Calculated properties

With r2SCAN meta-GGA, we obtain for Rb$_3$MnCo$_2$F$_9$ in P6$_3$/mmc a largest local magnetic moment (spin contribution) of 4.640 μ_B.
Calculations on ZnV$_2$P$_4$O$_{14}$ in P$\bar{1}$ with PBE+U yield a largest local magnetic moment (spin contribution) of 1.518 μ_B.
Calculations on BaSrGd$_4$O$_8$ in Pmc2$_1$ with PBE+U yield a largest local magnetic moment (spin contribution) of 6.840 μ_B.
With r2SCAN meta-GGA, we obtain for LiMgFeF$_6$ in P$\bar{3}$1c a largest local magnetic moment (spin contribution) of 4.300 μ_B.
Calculations on a sheet of CrGeTe$_3$ (chromium germanium telluride) with r2SCAN meta-GGA yield a largest local magnetic moment (spin contribution) of 2.968 μ_B.
With mBJ, we obtain for NiWO$_4$ (nickel tungstate) in P2/c (ε = -3.6% along [001], all other strain components zero) a largest local magnetic moment (spin contribution) of 1.781 μ_B. In the lab, unstrained NiWO4 (P2/c) shows an ordered moment of 2.25 μB (single crystal, for Ni, single-crystal neutron diffraction).
Calculations on Mn$_2$SeTe in R3m ((0001)-layered antiferromagnetic order) with DFT-LDA yield a largest local magnetic moment (spin contribution) of 4.131 μ_B.
Calculations on Pd2CoF6 in P42/mnm with PBE+U yield a largest local magnetic moment (spin contribution) of 2.710 μ_B.
With PBE+U, we obtain for NaCaNiF6 in P-31c a largest local magnetic moment (spin contribution) of 2.340 μ_B.
With rev-vdW-DF2, we obtain for a sheet of WV2MoO10 a largest local magnetic moment (spin contribution) of 0.902 μ_B.
Calculations on SrPbV$_2$O$_6$ in Amm2 with PBE+U yield a largest local magnetic moment (spin contribution) of 1.010 μ_B.
Calculations on CoNb$_2$O$_6$ (cobalt niobate) in P4$_2$/mnm with GGA-PBEsol yield a largest local magnetic moment (spin contribution) of 2.518 μ_B.